Relaxed structures from a DFT study of InP (F-43m) with B on 6.25% of the In sites (1.2×10²¹ cm⁻³); periodic array of neutral dopants, at the undoped r2SCAN+rVV10 lattice

They can include metastable forms, forms that only their symmetry keeps from distorting, and reference structures, such as a clean host or a free molecule. Many lattices were held, and may come from another functional.

A doped cell (In15BP16), relaxed in r2SCAN on the undoped crystal's lattice:
{"group": "I-43m", "cell": {"a": 11.771}, "sites": [["B", "2a", 0, 0, 0], ["In", "6b", 0, 0, 0.5], ["In", "24g", 0.002, 0.2424, 0.7576], ["P", "8c", 0.1029, 0.1029, 0.1029], ["P", "24g", 0.123, 0.3714, 0.3714]]}
